At the PET-MAD-S 1.6 (machine-learned potential) level, GeGaSbS4 (space group I-4m2, No. 119) (remark: without LO-TO splitting) shows a top zone-centre optical mode of 290 1/cm.
According to r2SCAN, Ca3NBi (space group Pm-3m) (on the lattice of Sr3NBi) (remark: without LO-TO splitting) has a top zone-centre optical mode of 254 1/cm.
At the r2SCAN level, ordered Cd0.6Hg0.4S0.6Se0.4 (space group R3m, No. 160) (under biaxial strain of -1.5% in the (0001) plane) (remark: without LO-TO splitting) shows a top zone-centre optical mode of 291 1/cm.
According to LDA, AlSb (space group F-43m) (+3% biaxial strain in the (001) plane) (remark: without LO-TO splitting) has a top zone-centre optical mode of 306 1/cm. As measured, unstrained AlSb (F-43m) has a highest zone-centre phonon of 319 cm⁻¹ (infrared reststrahlen reflectivity).
According to r2SCAN, ordered Sc0.75Al0.25N (space group C2/m, No. 12) (under biaxial strain of -0.8% in the (001) plane) (remark: without LO-TO splitting) has a top zone-centre optical mode of 692 1/cm.
According to r2SCAN+rVV10, ZrHf2SSe5 (space group P3m1, No. 156) (remark: without LO-TO splitting) has a top zone-centre optical mode of 303 1/cm.
According to GFN1-xTB (tight binding), InGaAlAs3 (space group P3m1, No. 156) (+1.5% strain along [11-20], no Poisson relaxation) (remark: without LO-TO splitting) has a top zone-centre optical mode of 320 1/cm.
According to PBEsol, CuAlCl4 (space group P-42c) (+1% uniaxial strain along [001], other dimensions held) (remark: without LO-TO splitting) has a top zone-centre optical mode of 501 1/cm.
According to CHGNet 0.3.0 (machine-learned potential), NbAs (space group I41md) (+1.2% biaxial strain in the (001) plane) (remark: without LO-TO splitting) has a top zone-centre optical mode of 165 1/cm. Experiment gives unstrained NbAs (non-centrosymmetric body-centred tetragonal (NbAs type), I41md) a highest zone-centre phonon of 268.2 cm⁻¹ (single crystal, 300 K, polarized micro-Raman).
At the SevenNet-l3i5 (machine-learned potential) level, In3Na5O4 (space group Pmm2) (remark: without LO-TO splitting) shows a top zone-centre optical mode of 418 1/cm.
At the PBE+D3(BJ) level, Mo2Se3Te (space group P3m1) (-0.5% uniaxial strain along [11-20]) (remark: without LO-TO splitting) shows a top zone-centre optical mode of 343 1/cm.
According to PET-OMat-S (machine-learned potential), TiSiCSn (space group P3m1) (remark: without LO-TO splitting) has a top zone-centre optical mode of 820 1/cm.
At the SevenNet-0 (machine-learned potential) level, HfTaC (space group R3m) (remark: without LO-TO splitting) shows a top zone-centre optical mode of 573 1/cm.
At the SevenNet-l3i5 (machine-learned potential) level, PrFe2GaPb (space group I4mm, No. 107) (remark: not the ground state; without LO-TO splitting) shows a top zone-centre optical mode of 222 1/cm.
According to PBEsol, rocksalt lithium hydride (remark: without LO-TO splitting) has a top zone-centre optical mode of 622 1/cm. When LiH (Fm-3m) is measured, the highest zone-centre phonon is 590.4 cm⁻¹ (zone-centre TO phonon).
At the PBEsol level, aluminum hydride (space group R-3c, No. 167) (-2.4% biaxial (0001) strain at constant perpendicular cell length) (remark: without LO-TO splitting) shows a top zone-centre optical mode of 1942 1/cm.